Simulation summary

In experiments on BaSi2 (Pnma), the smallest direct gap is 1.39 eV (film, 500 nm, 295 K, direct absorption edge from photocurrent spectrum). Within HSE06, orthorhombic BaSi2 (Pnma) (+3.6% biaxial strain in the (100) plane) is found to have a theoretical smallest direct gap of 1.377 eV.

Within HSE06, Cd3Zn3S4Se2 (C2/m) is found to have a theoretical smallest direct gap of 1.135 eV.

Within SCAN, Sn5SSe3Te (I4mm) is found to have a theoretical smallest direct gap of 0.230 eV.

Within r²SCAN, CuInGe2O6 (R3) (on the lattice of CuInSi2O6) is found to have a theoretical smallest direct gap of 0.277 eV.